Simulation summary

According to DFT (PBEsol), HfSiO4 (I41/amd) has a lattice thermal conductivity at room temperature, averaged over x, y and z of 19.82 W/(m K), a κL (⊥ c, 300 K) of 19.35 W/(m K), a lattice thermal conductivity in the c direction at room temperature of 20.75 W/(m K) and a κl,avg (300 K, no isotope scattering) of 19.95 W/(m K). Measurements on HfSiO4 (I41/amd) find a thermal conductivity of 13.3 W/(m K) (polycrystal, 97.6% dense, 303 K, laser flash and hot disk) and a thermal conductivity of 11 W/(m K) (polycrystal, 295 K).